HfZrCo2Ni2Zn2 (space group P-4m2) by HSE06 => computed energy gap 0.00 eV
tetragonal IrFe3 (space group P4/mmm), +3.6% biaxial (001) strain at constant perpendicular cell length by WC => computed energy gap 0.00 eV
rhombohedral CrRu2TaN4 (space group R3m) by r2SCAN => computed energy gap 0.00 eV
rhombohedral CrP2Se6 (space group R3), (0001)-plane biaxial strain: -3% by GAM => computed energy gap 0.00 eV
monoclinic Pt6PdCoGe4 (space group Pm) by HSE06 => computed energy gap 0.00 eV
CrRuP (space group Pnma) by HSE06 => computed energy gap 0.29 eV
cubic Rh3Cr (space group Pm-3m), spin arrangement: tetrahedral by HSE06 => computed energy gap 0.00 eV
tetragonal HgPdCs2Br6 (space group I4/mmm), uniaxial ε_[100] = -3%, ε⊥ = 0 by GLLB-SC => computed energy gap 2.51 eV
C12H30I4N2 (space group C2/m) by HISS+SOC => computed energy gap 2.85 eV
tetragonal NiPt2Fe (space group I4/mmm) by BLYP => computed energy gap 0.00 eV
tetragonal AlGeTaO6 (space group P42nm) by mBJ => computed energy gap 3.79 eV
monoclinic C3H2F6O4S2 (space group P21) by r2SCAN+D3(BJ) => computed energy gap 6.01 eV
BaSrTi2Sn4O12 (space group I4mm), -1% biaxial strain in the (001) plane by evGW0@r2SCAN => computed energy gap 3.19 eV
monoclinic CoSCl (space group C2/m) by HSE06 => computed energy gap 2.44 eV
B8 magnesium telluride, uniaxially strained by -0.5% along [1-100] by SCAN0 => computed energy gap 2.47 eV; vs experiment: unstrained MgTe (phase not stated): band gap = 3.49 eV
rhombohedral Mo2Sb3 (space group R-3c) by HSE12 => computed energy gap 0.00 eV
monoclinic TaBiPb2O6 (space group C2/m), (100)-plane biaxial strain: -3% by rev-vdW-DF2 => computed energy gap 1.93 eV
tetradymite (Bi2Te2S) (space group R-3m) by HSE06+D3 => computed energy gap 0.71 eV; vs experiment: band gap = 0.22 eV (polycrystal, from the Seebeck coefficient against temperature)
trigonal MnLiRb2H6 (space group P-3m1) by r2SCAN+rVV10 => computed energy gap 0.83 eV
orthorhombic Mo5Hf (space group Cmmm), cell parameters taken from TiMo5 by HISS => computed energy gap 0.00 eV
CdPtPd2 (space group P4/mmm) by HSE06 => computed energy gap 0.00 eV
chalcopyrite silver aluminum diselenide (space group I-42d), uniaxially strained by -0.8% along [110] by HSE06 => computed energy gap 2.36 eV; vs experiment: unstrained AgAlSe2 (chalcopyrite, I-42d): band gap = 2.55 eV
orthorhombic AgCuSb2S4 (space group Pmn21) by mTASK => computed energy gap 1.34 eV
orthorhombic ordered Cd0.75Hg0.25S (space group Pmm2) by evGW0@r2SCAN => computed energy gap 1.61 eV